r²SCAN predicts that Mg3Zn2Cd3Se8 (space group No. 6) has an enthalpy of formation of -1.03 eV/atom.
Measurements on TiO2 (Pbcn) find a band gap of 3.18 eV (powder, nanostructure, valence-loss EELS and UV-VIS diffuse reflectance). r2SCAN+rVV10 gives TiO2-II a calculated energy band gap of 2.96 eV.
WC gives SrLaGaO4 (space group No. 107) a calculated lowest direct bandgap of 3.494 eV.
Experimentally, NaCl (Fm-3m) has a highest zone-centre phonon of 164 cm⁻¹ (film, far-infrared transmission). revPBE predicts that halite (NaCl) (in the unit cell of AgCl) (remark: without LO-TO splitting) has a highest-frequency Γ mode without LO–TO splitting of 155 cm^-1.
r²SCAN predicts that CuIn2SnO6 (space group No. 187) (10 GPa) has a volume per atom of 11.9 Å³ per atom.
Measurements on unstrained PbZrO3 (Pbam) find a volume of 14.25 Å³/atom (300 K, diffraction). PET-OMat-S+D3(BJ) (machine-learned potential) gives PbZrO3 (space group Pnma) (+3% uniaxial strain along [010]) a volume per atom of 14.3 Å³ per atom.
WC predicts that L10 NiFe (space group No. 123) (3 GPa) has a calculated energy band gap of 0.00 eV.
PBE gives V4C (space group No. 221) an electronic density of states near the Fermi level (within about 0.2 eV) of 1.266 states/eV per atom.